RbAgSbCl6 [P312]
functional: r2SCAN+rVV10
electron mass (along c): 49 m_e

RbSrHoBr6 [P-31c]
functional: r2SCAN+rVV10
formation energy: -2.19 eV/atom

Nb4Mo11B20 [Immm]
functional: r²SCAN
interband ε2 (3 eV): 11
interband ε2 (5 eV): 13

orthorhombic zinc monoarsenide
functional: GW (G0W0@r2SCAN)
calculated least direct gap: 1.33 eV
quasiparticle weight at valence top: 0.77
quasiparticle weight at conduction bottom: 0.78
calculated band gap with spin-orbit coupling: 0.88 eV
calculated least direct gap with spin-orbit coupling: 1.32 eV
measured: band gap 0.9 eV (diffuse reflectance)

D022 TaPd3 [I4/mmm]
functional: r²SCAN
resistivity times mean free path along worst axis: 17.8 ×10⁻¹⁶ Ω m²

ordered CoSb0.5As0.5 [Pmmn]
functional: r²SCAN
quadrupole coupling size (Sb): 165 MHz
highest NQR line (Sb): 48.7 MHz
field gradient Vzz (As): -3.76 ×10²¹ V/m²
field gradient's asymmetry (As): 0.86
quadrupole coupling size (As): 28.3 MHz
highest NQR line (As): 15.8 MHz

V2Mo4Al3C3 (vanadium molybdenum aluminum carbide) [C2/c]
functional: r²SCAN
field gradient Vzz (V): 1.37 ×10²¹ V/m²
field gradient's asymmetry (V): 0.08
quadrupole coupling size (V): 1.73 MHz
highest NQR line (V): 0.370 MHz

TaZn2In intermetallic [P4/mmm]
functional: r²SCAN
mean Bader charge (Ta): 0.71 e
mean Bader charge (Zn): -0.27 e
mean Bader charge (In): -0.18 e

Y2PdGa [P21/m]
functional: r²SCAN
states at the Fermi level: 0.62 per eV per atom

CsAcW2O7 (cesium actinium tungsten oxide) [P4/mmm]
functional: r2SCAN+U
sizes of spin moments (with spin-orbit coupling, W): 0.31 μB

Tl3UPu3Se8 (thallium uranium plutonium selenide) [R-3m]
functional: r2SCAN+rVV10
nearest neighbours (U–Se): 2.85 Å
nearest neighbours (Pu–Se): 2.92 Å
nearest neighbours (Tl–Se): 3.30 Å

Mg3IrCu2 [P-3m1]
functional: r²SCAN
states at the Fermi level: 0.28 per eV per atom

Y10In3Te3 [P-62m]
functional: r²SCAN
nearest neighbours (Y–Te): 3.06 Å
nearest neighbours (Y–In): 3.08 Å
nearest neighbours (Y–Y): 3.20 Å

KIn2Sn2Cl7 (potassium indium tin chloride) [Imm2]
functional: r2SCAN+rVV10
volume: 32.4 Å³/atom

PdC10N2H10Cl2 [P-1]
functional: r2SCAN+rVV10
electrons per atom (filled shells, N 2p): 3.5
band centre from the valence band top (filled shells, N 2p): -5.37 eV
electrons per atom (filled shells, H 1s): 0.7
band centre from the valence band top (filled shells, H 1s): -6.09 eV
electrons per atom (filled shells, Pd 4d): 8.7
band centre from the valence band top (filled shells, Pd 4d): -1.51 eV

SrCoNiAs2 (strontium cobalt nickel arsenide) [I-4m2]
functional: r²SCAN
states at the Fermi level per eV per atom of its element (Sr 4d): 0.34
states at the Fermi level per eV per atom of its element (Co 3d): 0.71
states at the Fermi level per eV per atom of its element (Ni 3d): 0.49
states at the Fermi level per eV per atom of its element (As 4s): 0.032
states at the Fermi level per eV per atom of its element (As 4p): 0.40